Compound	Symmetry	Case	Method	Remark	Result	measured
ordered W0.25Mo0.75N	P-3m1, #164	+4.5% (0001) biaxial strain	PBE	-	strain perpendicular to the (0001) plane -2.494 %	-
N3 Ta1 W2	I4/mmm, #139	-	PET-OMat-S (machine-learned potential)	-	bulk elastic modulus 285 GPa	-
ordered Sc0.25Al0.75N	Cm, #8	-	r2SCAN	doubtful: it includes the strain energy of another functional's geometry	E_f -1.66 eV per atom	-
Fe1 Ru1	P4/mmm, #123	+0.5% [100] uniaxial strain	PBE	doubtful	D(E) averaged from about 0.2 eV below to about 0.2 eV above EF 1.419 states/eV per atom; average Fermi velocity 4.272 10⁵ m/s; strain energy per atom 0.378 meV per atom; uniaxial stress (tension positive) 2.159 GPa	-
Cs1 F6 Mn1 Na1	F-43m, #216	-	PBEsol	-	magnetic moment per atom 0.33 μB per atom	-
Cu1 Li1 O4 V1	Imma, #74	-	HSE06	-	maximum atom-resolved spin moment 0.736 μ_B	ordered moment 0.31 μB (orthorhombically distorted inverse spinel, single crystal, for Cu, elastic neutron diffraction)
Ni	I4/mmm, #139	-	EAM (force field)	-	cell volume per atom 10.9 Å3/atom	Ni (Fm-3m): volume 10.94 Å³/atom (diffraction)
Al1 B1 Ga1 N3	P3m1, #156	-	optB88-vdW	-	directional harmonic mean hole mass ⟨1/mh*⟩⁻¹ 0.628 m_e	-
ordered Sn0.5Ge0.5O2	P21/c, #14	-	LAK	-	directional harmonic mean hole mass ⟨1/mh*⟩⁻¹ 1.520 m_e	-
Bi1 Ge1 S4 Sb1	-	nanosheet	LAK	doubtful	electron affinity χ 5.57 eV	-
InAl3AsBi3	Cm	+1.2% biaxial strain in the (001) plane	PBEsol	-	strain energy per atom 1.941 meV per atom; average in-plane normal stress (+ tensile, − compressive) 0.816 GPa	-
L10 PtFe	P4/mmm	-	PBE	-	D(E) averaged from about 0.2 eV below to about 0.2 eV above EF 0.671 states/eV per atom; average Fermi velocity 5.010 10⁵ m/s; electron spin polarization in an energy window around EF -41.43 %; maximum atom-resolved spin moment 2.938 μ_B	ordered moment 2.8 μB (for Fe, by neutron diffraction, on a bulk sample)